DFT results

When Ga2O3 (C2/m) is measured, the band gap is 4.6 eV (beta, monoclinic, powder, 300 K, diffuse reflectance). At the PBE+D3 level, β-gallia shows a calculated largest spacing between adjacent energy levels near the Fermi level of 2.366 eV and a calculated HOMO-LUMO gap of 2.366 eV.
At the DFT-PBE level, the (100) surface plane of tetragonal hafnium titanate (I-4m2) (slab thickness = 3.9 Å) shows a VBM depth below vacuum of 7.22 eV.